{"compound": "niobium oxynitride (NbON)", "space_group": "C2/m", "measured": "NbON (P21/c): band gap 2.1 eV (film)", "method": "DD-r2SCANH with spin-orbit coupling", "theoretical band gap [eV]": 2.80}
{"compound": "Hf3Pt3Sb4", "space_group": "I-43d", "method": "r²SCAN", "theoretical band gap [eV]": 0.98}